DFT results

perovskite-type YRh3B by PET-OMat-S (machine-learned potential) → formation energy -0.79 eV per atom
tetragonal ordered Sc0.5Al0.5YN2 (P-42m) by LDA → formation energy -1.63 eV per atom
rhombohedral Zn7S4Se3 (R3m), ordered R3m structure with 43% unlike-atom pairs by Stillinger-Weber (force field) → atomic volume 21.2 A^3/atom
Hg4SSeTe2 (Pmm2) by PET-OMat-S (machine-learned potential) → formation energy 0.01 eV per atom
trigonal ordered MoS1.5Se0.5 (P3m1) by HSE06@PBE → calculated electronic band gap 1.16 eV; vs measured: MoS1.5Se0.5 (alloy, P63/mmc): optical gap 1.79 eV (1 layer, photoluminescence)
trigonal InGa2Sb3 (P3m1), pressure: 1.5 GPa by r2SCAN (remark: doubtful: the gap is so narrow that the bands may be crossed or inverted) → calculated minimum vertical band gap 0.088 eV
MoSeTe (P-6m2) by PBE+D3(BJ) (remark: without LO-TO splitting) → highest optical phonon frequency at Γ 336 1/cm
trigonal MnZnPI (P3m1) by PBEsol (remark: not the ground state; doubtful: it includes the strain energy of another functional's geometry) → formation energy -0.01 eV per atom
chalcopyrite silver aluminum selenide (I-42d), (110) biaxial strain, ε = +3% by PET-MAD-S 1.6 (machine-learned potential) → atomic volume 25.4 A^3/atom; vs measured: unstrained AgAlSe2 (I-42d): volume 23.83 Å³/atom (diffraction)
cubic ordered Al0.25Ga0.75Sb (P-43m), (110) biaxial strain, ε = -1.2% by MACE-MPA-0+D3(BJ) (machine-learned potential) → E_strain 2.840 meV atom⁻¹, mean in-plane normal stress in the tension-positive convention -1.333 GPa
cubic perovskite lead metastannate, pressure: 3 GPa by MS2 (remark: doubtful) → reciprocal of the direction-averaged inverse hole effective mass 1.422 mₑ
monoclinic ordered Ba0.5Sr0.5TiO3 (Cm), (001) biaxial strain, ε = +2% by PBE → calculated electronic band gap 2.26 eV; vs measured: Ba0.5Sr0.5TiO3 (alloy, Pm-3m): optical gap 3.05 eV (film, spin-coated at 5500 rpm on Si(100), annealed 850 C, reflectance Tauc plot)
cubic ordered CaHf0.5Zr0.5O3 (Fm-3m) by HSEsol → calculated minimum vertical band gap 5.009 eV
orthorhombic ordered Hf0.25Zr0.75Se2 (Cmmm) by PBEsol → atomic volume 22.5 A^3/atom
tetragonal Cu10Hg2Sb4S13 (I-42m), (001) biaxial strain, ε = -1% by PBEsol → strain along the (001) plane normal 1.312 %
Mo3Cr3Ga2 (R32) by PET-OMat-S (machine-learned potential) → lowest zone-centre optic mode frequency (negative when imaginary) 130.0 1/cm
high-temperature clinoenstatite (magnesium metasilicate), (001) biaxial strain, ε = +1.5% by r2SCAN → lattice constant a 10.22 Å, b lattice parameter 8.832 Å, cell length c 5.284 Å, mass density 3.047 g/cm3, average nearest-neighbour interatomic distance 1.699 Å, shortest Mg nearest-neighbour distance 2.021 Å; vs measured: unstrained MgSiO3 (enstatite (orthorhombic), Pbca): density 3.18 g/cm³ (293 K)
InLiO (P-42m) by MACE-MPA-0 (machine-learned potential) → lowest zone-centre optic mode frequency (negative when imaginary) -218.9 1/cm
LiBr, sheet, +0.8% biaxial strain in its plane by PBE+D4 (remark: without LO-TO splitting) → highest optical phonon frequency at Γ 320 1/cm
monoclinic LaNbO4 (lanthanum niobate) (P2_1/c) by PBE → mean distance between the lanthanum site and the 6 closest atoms 2.433 Å
CuPt-type In0.5Ga0.5As, (0001) biaxial strain, ε = +3% by PET-OMat-S (machine-learned potential) → E_strain 16.47 meV atom⁻¹, mean in-plane normal stress in the tension-positive convention 3.116 GPa
rhombohedral Sc6InN7 (R-3m), +1.5% axial strain in the [11-20] direction by PBE → cell length c 54.80 Å, mass density 4.829 g/cm3, average nearest-neighbour interatomic distance 2.256 Å, shortest Sc nearest-neighbour distance 2.237 Å, longest Sc–neighbour distance in the first coordination sphere 2.290 Å, average strain perpendicular to the loading direction -0.290 %
delafossite copper indium oxide (R-3m) by MACE-MPA-0 (machine-learned potential) → atomic volume 14.4 A^3/atom; vs measured: volume 13.60 Å³/atom (diffraction)
cubic V3Fe2Cd6Al2 (I-43m) by PBE → lattice constant a 9.709 Å